Simulation summary

Q: What does DFT (PBEsol) give for ordered Hg₀.₅Cd₀.₅S (P6₃mc, No. 186)?
A: The stiffness matrix element C44 is 13.71 GPa, the isotropic Poisson ratio (VRH) is 0.375, the longitudinal wave velocity of the polycrystalline aggregate is 3.650 km s⁻¹, the transverse wave speed cT in a polycrystalline solid is 1.630 km s⁻¹ and the elastic Debye temperature θD is 186.9 K.

Task: estimate the MACE-MPA-0 (machine-learned potential) result for In₂BP₂As (I4̄m2, No. 119).
Answer: stiffness matrix element C44 14.67 GPa, isotropic Poisson ratio (VRH) 0.390, theoretical Vickers hardness (Hv, empirical model) 2.488 GPa, longitudinal wave velocity of the polycrystalline aggregate 4.346 km s⁻¹, transverse wave speed cT in a polycrystalline solid 1.849 km s⁻¹ and elastic Debye temperature θD 223.2 K

Q: What does Stillinger-Weber (force field) give for CdHgSTe (R3m, No. 160)?
A: The stiffness matrix element C44 is 19.69 GPa, the isotropic Poisson ratio (VRH) is 0.321, the longitudinal wave velocity of the polycrystalline aggregate is 3.417 km s⁻¹, the transverse wave speed cT in a polycrystalline solid is 1.753 km s⁻¹ and the elastic Debye temperature θD is 190.0 K.

Task: estimate the MACE-MPA-0 (machine-learned potential) result for SbO₂Br (P4/mmm, No. 123).
Answer: stiffness matrix element C44 19.66 GPa, isotropic Poisson ratio (VRH) 0.240, longitudinal wave velocity of the polycrystalline aggregate 5.480 km s⁻¹, transverse wave speed cT in a polycrystalline solid 3.206 km s⁻¹ and elastic Debye temperature θD 384.5 K

Task: estimate the EAM (force field) result for TiWAl₆ (P4/mmm, No. 123) (remark: doubtful: it relaxed to a cell whose proportions differ from the given one's by over 8%).
Answer: stiffness matrix element C44 32.22 GPa, isotropic Poisson ratio (VRH) 0.361, longitudinal wave velocity of the polycrystalline aggregate 4.892 km s⁻¹, transverse wave speed cT in a polycrystalline solid 2.278 km s⁻¹ and elastic Debye temperature θD 297.9 K

Q: What does MACE-MPA-0 (machine-learned potential) give for Sr2PtO2S2 (I4/mmm)?
A: The stiffness matrix element C44 is 16.57 GPa.

Task: estimate the PET-OMat-S (machine-learned potential) result for SnSi6C7 (I-4m2).
Answer: stiffness matrix element C44 192.8 GPa, isotropic Poisson ratio (VRH) 0.174, theoretical Vickers hardness (Hv, empirical model) 24.07 GPa, longitudinal wave velocity of the polycrystalline aggregate 10.14 km s⁻¹, transverse wave speed cT in a polycrystalline solid 6.370 km s⁻¹ and elastic Debye temperature θD 933.0 K

Task: estimate the PBE+D3(BJ) result for CdSnPAs (R3m, No. 160).
Answer: stiffness matrix element C44 16.23 GPa

Task: estimate the PET-OMat-S (machine-learned potential) result for In₂GaAl₃P₆ (P3m1, No. 156) (fixed In₂GaAl₃As₆ cell).
Answer: stiffness matrix element C44 32.68 GPa, isotropic Poisson ratio (VRH) 0.143, longitudinal wave velocity of the polycrystalline aggregate 5.349 km s⁻¹, transverse wave speed cT in a polycrystalline solid 3.453 km s⁻¹ and elastic Debye temperature θD 383.2 K

Task: estimate the DFT (PBEsol) result for B1 yttrium monobismuthide.
Answer: stiffness matrix element C44 19.64 GPa, isotropic Poisson ratio (VRH) 0.269, longitudinal wave velocity of the polycrystalline aggregate 3.554 km s⁻¹, transverse wave speed cT in a polycrystalline solid 1.998 km s⁻¹ and elastic Debye temperature θD 212.2 K

Q: What does PET-OMat-S (machine-learned potential) give for CoNi2Pd2 (R3m)?
A: The stiffness matrix element C44 is 66.44 GPa, the isotropic Poisson ratio (VRH) is 0.316, the longitudinal wave velocity of the polycrystalline aggregate is 5.298 km s⁻¹, the transverse wave speed cT in a polycrystalline solid is 2.751 km s⁻¹ and the elastic Debye temperature θD is 391.6 K.

Task: estimate the PET-OMat-S (machine-learned potential) result for ScNbPb₄ (I422, No. 97).
Answer: stiffness matrix element C44 23.62 GPa

Task: estimate the PET-OMat-S (machine-learned potential) result for InGa₂Al₅N₈ (P4̄2m, No. 111).
Answer: stiffness matrix element C44 149.9 GPa

Q: What does SevenNet-l3i5 (machine-learned potential) give for NaLiTaNbO₆ (R3, No. 146)?
A: The stiffness matrix element C44 is 35.74 GPa, the isotropic Poisson ratio (VRH) is 0.274, the longitudinal wave velocity of the polycrystalline aggregate is 5.202 km s⁻¹, the transverse wave speed cT in a polycrystalline solid is 2.901 km s⁻¹ and the elastic Debye temperature θD is 421.7 K.

Q: What does SevenNet-0+D3(BJ) (machine-learned potential) give for InGa₇Se₇S (P3m1, No. 156)?
A: The stiffness matrix element C44 is 7.98 GPa.

Experimentally, Si (Fd-3m) has a Poisson's ratio of 0.223 (isotropic aggregate from single-crystal elastic data), a Vickers hardness of 11.7 GPa (175 g load), a longitudinal speed of sound of 8.47 km/s, a transverse speed of sound of 5.84 km/s and a Debye temperature of 640 K.
Task: estimate the GFN1-xTB (tight binding) result for lonsdaleite elemental silicon.
Answer: stiffness matrix element C44 34.58 GPa, isotropic Poisson ratio (VRH) 0.273, theoretical Vickers hardness (Hv, empirical model) 6.708 GPa, longitudinal wave velocity of the polycrystalline aggregate 8.192 km s⁻¹, transverse wave speed cT in a polycrystalline solid 4.580 km s⁻¹ and elastic Debye temperature θD 541.6 K

Q: What does PET-MAD-S 1.6 (machine-learned potential) give for GePb3 (P-4m2)?
A: The stiffness matrix element C44 is 18.30 GPa.

Task: estimate the MACE-MPA-0 (machine-learned potential) result for NaAuClBr (R3m).
Answer: stiffness matrix element C44 1.41 GPa

Q: What does PBE+D3(BJ) give for InGaSeTe (R3m, No. 160)?
A: The stiffness matrix element C44 is 9.27 GPa.

Q: What does SevenNet-l3i5 (machine-learned potential) give for CuGaO₂ (copper(I) gallium oxide) (P3m1, No. 156)?
A: The stiffness matrix element C44 is 15.20 GPa, the isotropic Poisson ratio (VRH) is 0.410, the longitudinal wave velocity of the polycrystalline aggregate is 5.064 km s⁻¹, the transverse wave speed cT in a polycrystalline solid is 1.974 km s⁻¹ and the elastic Debye temperature θD is 288.6 K.

When HgSe (F-43m) is measured, the Poisson's ratio is 0.361 (isotropic average of measured elastic constants) and the Debye temperature is 151 K.
Q: What does PET-OMAD-S (machine-learned potential) give for wurtzite HgSe (P63mc)?
A: The stiffness matrix element C44 is 11.06 GPa, the isotropic Poisson ratio (VRH) is 0.382, the longitudinal wave velocity of the polycrystalline aggregate is 2.869 km s⁻¹, the transverse wave speed cT in a polycrystalline solid is 1.253 km s⁻¹ and the elastic Debye temperature θD is 137.4 K.

Q: What does DFT-LDA give for Cd₂Sn₂SSe₃ (R3m, No. 160)?
A: The stiffness matrix element C44 is 31.75 GPa.

Experiment gives CuI (F-43m) a Debye temperature of 168 K (polycrystal, calorimetric, adiabatic calorimetry from 5 K). Experiment gives CuI (zincblende, F-43m) a longitudinal speed of sound of 2.797 km/s (single crystal, 300 K, Hill average of single-crystal constants, ultrasonic pulse).
Task: estimate the SevenNet-l3i5 (machine-learned potential) result for wurtzite copper monoiodide (P6₃mc, No. 186).
Answer: stiffness matrix element C44 12.22 GPa, isotropic Poisson ratio (VRH) 0.350, longitudinal wave velocity of the polycrystalline aggregate 3.231 km s⁻¹, transverse wave speed cT in a polycrystalline solid 1.552 km s⁻¹ and elastic Debye temperature θD 171.3 K

Q: What does PET-MAD-S 1.6 (machine-learned potential) give for CdSnN2 (R3m)?
A: The stiffness matrix element C44 is 35.67 GPa, the isotropic Poisson ratio (VRH) is 0.342, the longitudinal wave velocity of the polycrystalline aggregate is 5.014 km s⁻¹, the transverse wave speed cT in a polycrystalline solid is 2.459 km s⁻¹ and the elastic Debye temperature θD is 327.8 K.

Q: What does PET-MAD-S 1.6 (machine-learned potential) give for Sc₂GaN₃ (I4/mmm, No. 139)?
A: The stiffness matrix element C44 is 162.1 GPa.

Q: What does SevenNet-l3i5 (machine-learned potential) give for Pb₂SnZrO₆ (P4/mmm, No. 123)?
A: The stiffness matrix element C44 is 64.63 GPa, the isotropic Poisson ratio (VRH) is 0.288, the longitudinal wave velocity of the polycrystalline aggregate is 5.477 km s⁻¹, the transverse wave speed cT in a polycrystalline solid is 2.991 km s⁻¹ and the elastic Debye temperature θD is 407.6 K.

Q: What does DFT (PBEsol) give for tetragonal palladous oxide?
A: The stiffness matrix element C44 is 28.58 GPa, the isotropic Poisson ratio (VRH) is 0.407, the longitudinal wave velocity of the polycrystalline aggregate is 5.296 km s⁻¹, the transverse wave speed cT in a polycrystalline solid is 2.093 km s⁻¹ and the elastic Debye temperature θD is 306.1 K.

Task: estimate the MACE-MPA-0 (machine-learned potential) result for Ag₅InSbO₆ (P312, No. 149).
Answer: stiffness matrix element C44 17.05 GPa

Task: estimate the PET-OMat-S (machine-learned potential) result for MgHgSeTe (R3m, No. 160).
Answer: stiffness matrix element C44 12.01 GPa, isotropic Poisson ratio (VRH) 0.335, longitudinal wave velocity of the polycrystalline aggregate 3.163 km s⁻¹, transverse wave speed cT in a polycrystalline solid 1.575 km s⁻¹ and elastic Debye temperature θD 165.9 K

Q: What does SevenNet-l3i5 (machine-learned potential) give for ZnZrO₃ (zinc zirconate) (R3c, No. 161)?
A: The stiffness matrix element C44 is 53.80 GPa, the isotropic Poisson ratio (VRH) is 0.323, the longitudinal wave velocity of the polycrystalline aggregate is 6.325 km s⁻¹, the transverse wave speed cT in a polycrystalline solid is 3.236 km s⁻¹ and the elastic Debye temperature θD is 469.0 K.

Q: What does PET-OMat-S (machine-learned potential) give for TiTaAl2 (P4/mmm)?
A: The stiffness matrix element C44 is 113.4 GPa, the isotropic Poisson ratio (VRH) is 0.273, the longitudinal wave velocity of the polycrystalline aggregate is 5.572 km s⁻¹, the transverse wave speed cT in a polycrystalline solid is 3.113 km s⁻¹ and the elastic Debye temperature θD is 405.1 K.

Task: estimate the MACE-MPA-0 (machine-learned potential) result for Sr₂TiCrO₆ (P4/mmm, No. 123).
Answer: stiffness matrix element C44 91.71 GPa